First-principles data

formula & space group & case & measured & functional & remark & result \\
\hline
Sc4Te3 & R-3m, #166 & - & - & PET-OMat-S (machine-learned potential) & without LO-TO splitting & highest-frequency Γ mode without LO–TO splitting 218 cm⁻¹ \\
LaN3O6 & R3m & - & - & PBEsol & - & lattice parameter a 10.32 angstrom; lattice parameter c 4.279 angstrom; density 3.498 g/cm³; nearest-neighbor distance averaged over all atoms 1.381 angstrom; shortest center-to-vertex distance in the O coordination polyhedron 1.247 angstrom; maximum distance from O to its first-shell neighbors 1.270 angstrom \\
Ir2PtNiSi4 & Pm, #6 & +1.2% uniaxial deformation along [100] & - & PBE & - & maximum distance from Si to its first-shell neighbors 2.820 angstrom; average Poisson strain -0.368 % \\
CrB-type SrSi & Cmcm & - & formation enthalpy -103.4 kJ/mol (powder, 298 K, Knudsen effusion mass spectrometry and weight loss) & r2SCAN & - & ΔHf -0.55 eV/atom \\
CoIr2Si6 & I4/mmm, #139 & - & - & PET-OMat-S (machine-learned potential) & - & ΔHf -0.47 eV/atom \\
ilmenite CdSnO3 & R-3, #148 & -1% equibiaxial strain in (0001) & - & PBEsol+D3 & - & electron band mass 0.16 m0 \\
cubic Laves phase LuAl2 & - & +0.75% equibiaxial strain in (001) & - & revPBE & - & DOS near EF (about ±0.2 eV) 0.575 states/eV per atom \\
HfZrCN & R3m, #160 & +3% biaxial strain parallel to (0001), zero out-of-plane strain & - & PBEsol & - & DOS near EF (about ±0.2 eV) 0.252 states/eV per atom; average electron speed at the Fermi level 8.182 10⁵ m/s; strain energy per atom 40.05 meV per atom; average in-plane normal stress (+ tensile, − compressive) 16.80 GPa \\
PdAuPb4 & I422, #97 & +1.2% equibiaxial strain in (001) & - & r2SCAN & - & V/N 25.2 Å3/atom \\
CdI2-type SnSe2 & - & - & - & PBE+D3(BJ) & - & stiffness matrix element C33 30.97 GPa; stiffness matrix element C44 10.76 GPa; νH 0.260 \\
Sc2LuAlO6 & P-6m2 & +1.5% uniaxial strain along [0001] & - & PBEsol & - & hole conductivity effective mass (directional harmonic mean) 1.082 m0; strain energy per atom 1.537 meV per atom; tension-positive uniaxial stress 3.014 GPa \\
Zr2VCo3Si3 & Amm2, #38 & - & - & PET-OMat-S (machine-learned potential) & - & softest optical mode frequency at q = 0 (negative if unstable) 110.7 cm⁻¹ \\
Bi3SbTe6 & R3m, #160 & - & - & LDA & - & V/N 32.7 Å3/atom \\
VSe2 & P-3m1, #164 & - & - & LDA & - & ΔHf -0.74 eV/atom \\
ordered CuIn0.5Al0.5O2 & P2/m, #10 & - & - & PBEsol & doubtful & static relative permittivity 9.5 \\
39R-SiC & - & +3% equibiaxial strain in (11-20) & unstrained SiC (P3m1): volume 10.34 Å³/atom (diffraction) & MACE-MPA-0 (machine-learned potential) & - & V/N 11.1 Å3/atom \\